[BLYP] Ag₂ZnGe (space group F4̄3m): density of states within about 0.2 eV of the Fermi level = 0.395 states/eV per atom, mean Fermi velocity = 8.612 10⁵ m/s
[PBEsol] IrAgNiAl3 (space group P4mm): density of states within about 0.2 eV of the Fermi level = 0.257 states/eV per atom, shear modulus (Hill average) = 68.78 GPa, Young's modulus (Hill average) = 180.2 GPa, elastic constant C11 = 274.1 GPa, elastic constant C12 = 103.0 GPa, elastic constant C13 = 134.8 GPa
[PBEsol] 3C-metallic silver, at 3 GPa (remark: doubtful): density of states within about 0.2 eV of the Fermi level = 0.260 states/eV per atom
[WC] TiTaRu₂ (space group P4/mmm): density of states within about 0.2 eV of the Fermi level = 0.775 states/eV per atom, mean Fermi velocity = 3.459 10⁵ m/s
[r2SCAN] fcc elemental lithium: density of states within about 0.2 eV of the Fermi level = 0.457 states/eV per atom, mean Fermi velocity = 8.793 10⁵ m/s, shear modulus (Hill average) = 5.40 GPa, Young's modulus (Hill average) = 14.25 GPa, elastic constant C11 = 15.45 GPa, elastic constant C12 = 11.88 GPa; vs lab value: Li (Im-3m): shear modulus = 4.4 GPa (Voigt-Reuss-Hill average of measured elastic constants); Li (bcc, Im-3m): Young's modulus = 11.7 GPa
[PBEsol] WHfC2 (space group P-6m2): density of states within about 0.2 eV of the Fermi level = 0.308 states/eV per atom, mean Fermi velocity = 7.194 10⁵ m/s, Drude plasma energy (mean over directions) = 5.968 eV, Drude plasma energy (in the basal plane) = 5.148 eV, Drude plasma energy (along c) = 7.338 eV, resistivity times mean free path, ρλ (mean over directions) = 10.89 10⁻¹⁶ Ω m²
[LDA] HfC2 (space group P6/mmm), on the lattice of HfB2: density of states within about 0.2 eV of the Fermi level = 0.293 states/eV per atom, mean Fermi velocity = 8.191 10⁵ m/s
[PBEsol] Ti₂Mo₂CN (space group I4̄m2): density of states within about 0.2 eV of the Fermi level = 0.798 states/eV per atom, shear modulus (Hill average) = 96.57 GPa, Young's modulus (Hill average) = 250.7 GPa, elastic constant C11 = 458.8 GPa, elastic constant C12 = 143.7 GPa, elastic constant C13 = 132.4 GPa
[PBEsol] α-elemental tin, uniaxial strain ε = -1% along [111]: density of states within about 0.2 eV of the Fermi level = 0.070 states/eV per atom, energy relative to the unstrained cell = 0.566 meV/atom, uniaxial stress, positive in tension = -0.581 GPa
[PBEsol] alpha-hafnium metal, under +4.5% shear between [0001] and [112̄0]: density of states within about 0.2 eV of the Fermi level = 0.821 states/eV per atom, mean Fermi velocity = 3.585 10⁵ m/s, Drude plasma energy (mean over directions) = 4.194 eV, resistivity times mean free path, ρλ (mean over directions) = 13.40 10⁻¹⁶ Ω m², energy relative to the unstrained cell = 6.536 meV/atom, shear stress = 2.179 GPa
[PBE] rutile-type iridium(IV) oxide: density of states within about 0.2 eV of the Fermi level = 0.516 states/eV per atom
[LDA] Heusler HfNi₂Ga, in the TaNi₂Ga lattice: density of states within about 0.2 eV of the Fermi level = 0.669 states/eV per atom, mean Fermi velocity = 3.658 10⁵ m/s, largest spin moment on one atom = 0.000 μB